Simulation summary

Measurements on Au (Fm-3m) find a volume of 16.88 Å³/atom (293 K, diffraction).
Task: estimate the PBE result for body-centered cubic Au.
Answer: mean atomic volume 18 Å3/atom

Task: estimate the LDA result for ordered Si0.5Ge2.5P4 (Pm, #6).
Answer: mean atomic volume 22 Å3/atom